With r2SCAN, we obtain for Rb2SBr4 (space group I4/mmm) (sheared by +1.5% between the [100] and [001] axes) an energy difference ΔE with respect to the unstrained lattice of 0.182 meV atom⁻¹ and a τ_shear of 0.101 GPa.
With TASK, we obtain for SrHOI (space group C2/m) a me* of 0.37 mₑ.
Calculations on HCl (space group Pm-3m) (under 1.5 GPa) with rSCAN yield a DOS within ~0.2 eV of EF of 0.833 states/eV per atom and a mean carrier speed at the Fermi energy of 4.150 10⁵ m/s.
With GW (G₀W₀@HSE06), we obtain for C16H4Cl4N4 (space group P-1) (+1% biaxial (010) strain at constant perpendicular cell length) a computed VBM–CBM gap of 3.40 eV.
With r2SCAN, we obtain for ZnAl2O4 spinel (space group Fd-3m) (+0.5% uniaxial strain along [110]) (remark: doubtful) a directionally averaged hole effective mass (harmonic mean) of 0.937 mₑ.
Calculations on Ti2Ru (space group P-3m1) with revTPSS yield a magnetic moment per atom of 0.33 Bohr magnetons per atom.
With LDA, we obtain for BaRh3Cu2 (space group P6/mmm) a DOS within ~0.2 eV of EF of 1.227 states/eV per atom.
Calculations on ordered ReSi0.5Ge0.5 (space group P21) with PBEsol yield a heat of formation of -0.13 eV/atom.
With optB88-vdW, we obtain for Ti3SiB (space group Cmcm) (with the lattice vectors of Ti3SiC) a DOS within ~0.2 eV of EF of 0.713 states/eV per atom.
Calculations on MgVO3 (space group Cmcm) (ε_biax = -1% in the (010) plane) with HSE06+BSE yield an electron–hole binding energy of the lowest direct excitonic state of 3.253 eV and a spectral position of the lowest-energy bright exciton of 2.713 eV.
With r2SCAN, we obtain for 9R-ZnS a θD from elastic constants of 361.5 K. In experiments on ZnS (cubic, F-43m), the Debye temperature is 330 K.
Calculations on BaPtAs2 (space group Cmcm) with AM05 (remark: doubtful: it includes the strain energy of another functional's geometry) yield a heat of formation of -0.87 eV/atom.
With HSE06, we obtain for ZrVCu2Ga4 (space group P4mm) ([100] axis strained uniaxially by +3%) a V/N of 15.5 A^3/atom.
Calculations on ordered TiSi0.75Ge0.25 (space group P2/m) ([100] axis strained uniaxially by +3%) with PET-OMAD-S (machine-learned potential) yield an energy difference ΔE with respect to the unstrained lattice of 1.575 meV atom⁻¹ and a uniaxial tensile stress (negative in compression) of 1.485 GPa.
Calculations on Fe3PtNi2 (space group P3m1) with PBEsol yield a heat of formation of 0.10 eV/atom.
Calculations on Cs2CrF2I4 (space group I4/mmm) with HSE06 yield a computed VBM–CBM gap of 0.00 eV.
Calculations on Au2CdSiS2Se2 (space group Fmm2) with PBEsol (remark: without LO-TO splitting) yield a highest-frequency Γ mode without LO–TO splitting of 444 cm-1.
Calculations on ScAgS2O8 (space group C2/m) with TASK (remark: doubtful) yield a directionally averaged hole effective mass (harmonic mean) of 3.522 mₑ.
With HSE06+D3, we obtain for Ga3AlTeSe3 (space group P3m1) (+0.5% biaxial strain in the (0001) plane) a computed VBM–CBM gap of 1.32 eV.
Calculations on CH4N2Se (space group Pmc21) with HISS yield a me* of 1.60 mₑ.
Calculations on Ni5Co2Sn (space group I4/mmm) (at 2.5 GPa) with r2SCAN yield a DOS within ~0.2 eV of EF of 0.775 states/eV per atom, a spin polarization ratio near the Fermi energy of -55.45 % and a maximum site-projected spin moment of 2.023 μ_B.
Calculations on PbSn2ZnTe4 (space group Pmm2) (at 1.5 GPa) with WC yield a power reflection coefficient at 589 nm of 68.21 %, an optical constant k at λ = 589 nm of 5.057, a n(193 nm) of 1.254 and an optical constant k at λ = 193 nm of 2.039.
With PET-OMat-S (machine-learned potential), we obtain for ordered In0.875Al0.125Sb (space group Amm2) ([010] axis strained uniaxially by -3%) an energy difference ΔE with respect to the unstrained lattice of 4.983 meV atom⁻¹ and a uniaxial tensile stress (negative in compression) of -1.522 GPa.
With LDA, we obtain for YSc2Pb4 (space group Immm) a DOS within ~0.2 eV of EF of 0.580 states/eV per atom.
With HSE06, we obtain for Ni2Pd2Au3In2 (space group P1) (chemically ordered, P1) a DOS within ~0.4 eV of EF of 0.301 states/eV per atom.
With HSE06, we obtain for KYbBr3 (space group Pm-3m) (ε_biax = +0.75% in the (111) plane) a V/N of 36.1 A^3/atom.
Calculations on ordered CdS0.8Se0.2 (space group I4/m) with r2SCAN yield an E_onset (α = 10 μm⁻¹) of 2.764 eV, a power reflection coefficient at 589 nm of 28.00 %, a n(589 nm) of 3.247, an optical constant k at λ = 589 nm of 0.027, a n(193 nm) of 1.561 and an optical constant k at λ = 193 nm of 1.853.
With PBEsol, we obtain for HfCrN (space group P4/nmm) (+2% uniaxial strain along [001], other dimensions held) a DOS within ~0.2 eV of EF of 0.524 states/eV per atom, an energy difference ΔE with respect to the unstrained lattice of 6.225 meV atom⁻¹ and a uniaxial tensile stress (negative in compression) of 8.516 GPa.
Calculations on alpha-quartz SiO2 (space group P3221) with HSE06@PBE yield a computed minimum direct energy gap of 7.968 eV. In experiments on SiO2 (P42/mnm), the optical gap is 8.75 eV (single crystal, 290 K, optical absorption threshold).
Calculations on CsNaTlBi (space group R3m) with PET-OMat-S (machine-learned potential) yield a V/N of 44.1 A^3/atom.
With HISS+SOC, we obtain for MgZr3N4 (space group Pm-3m) a computed VBM–CBM gap of 0.00 eV.
Calculations on Y4P3Bi (space group Pm-3m) (at 1 GPa) with PBEsol yield a V/N of 23.8 A^3/atom.